First-principles data

DyNb2Al4 (No. 139)
functional: MVS
density of states within about 0.2 eV of the Fermi level: 0.585 states/eV per atom
spin polarisation near the Fermi level: -28.81 %
largest spin moment on one atom: 5.093 μB

Sc3NiZn2 (P-3m1), at 6 GPa
functional: r²SCAN
volume: 17 Å³/atom

Zr6O3N (No. 155), R32 chemical order, 50% hetero-pairs
functional: PBEsol
formation energy: -2.1 eV/atom

AuInGeSe4 (No. 82), constrained to the AgInGeSe4 lattice
functional: PBEsol
mean electron effective mass: 0.05 m_e

Ir2PtPd (No. 123)
functional: rVV10
formation energy: 0.1 eV/atom

aluminium sulphide (No. 44)
functional: MACE-MPA-0 (machine-learned potential)
volume: 22 Å³/atom

HfTi2S6 (C2/m)
functional: HSE12s
calculated smallest direct gap: 1.138 eV

HfNbS2Te2 (No. 156)
functional: HSE03
density of states within about 0.2 eV of the Fermi level: 0.517 states/eV per atom

Ga2Al3B3As8 (No. 187)
functional: rev-vdW-DF2
volume: 22 Å³/atom

ZrSn2S3Se3 (No. 8)
functional: MACE-MPA-0+D3(BJ) (machine-learned potential)
remark: without LO-TO splitting
highest zone-center phonon frequency: 292 cm-1

RbAsS3 (No. 71)
functional: M06-SX
calculated smallest direct gap: 2.875 eV

Cd4Mn6TeS3Se6 (No. 6)
functional: PBEsol+DMFT
largest lasting moment of a d shell in the paramagnet: 4.800 μB
largest instantaneous moment of a d shell: 4.821 μB

Cs2KVCl6 (No. 225)
functional: TM
spin polarisation near the Fermi level: 100 %
largest spin moment on one atom: 1.845 μB

Fe9Al8In4 (No. 1), +2.25% (100) biaxial strain
functional: PBEsol
volume: 15 Å³/atom

lanthanum lutetium oxide (No. 156)
functional: HSE06
calculated band gap: 5.7 eV
measured: LaLuO3 (Pnma): optical gap 5.6 eV (at an unstated temperature, on a single crystal)

Sr3CdO4 (No. 221)
functional: HSE06
formation energy: -2.3 eV/atom

carbon dioxide (No. 167)
functional: r2SCAN+D3(BJ)
calculated band gap: 7.3 eV

stibnite antimony(III) sulfide
functional: PET-OMat-S+D3(BJ) (machine-learned potential)
formation energy: -0.4 eV/atom
measured: formation enthalpy -36 kcal/mol (298 K)

MgZr2Pt4Zn (No. 166)
functional: r2SCAN+SOC
density of states within about 0.2 eV of the Fermi level: 0.488 states/eV per atom

NiPd3 (No. 65)
functional: PET-OMat-S (machine-learned potential)
volume: 14 Å³/atom

Ca2SnO4 (I4/mmm), at 16 GPa
functional: WC
bulk modulus: 196 GPa
measured: Ca2SnO4 (orthorhombic Pb2PtO4-type, Pbam): bulk modulus 125 GPa (300 K, high-pressure synchrotron powder XRD)

MgGe2ZnO4 (No. 25)
functional: r2SCAN+D3(BJ)
formation energy: -1.5 eV/atom

Nb3TaVN5 (No. 8), +2% (001) biaxial strain
functional: optB88-vdW
remark: doubtful: the average over energy may be far from the value at the Fermi level itself, and can even change the other way
density of states within about 0.2 eV of the Fermi level: 0.133 states/eV per atom

Rb2BaCd2S4 (No. 12)
functional: HSE06
mean electron effective mass: 0.30 m_e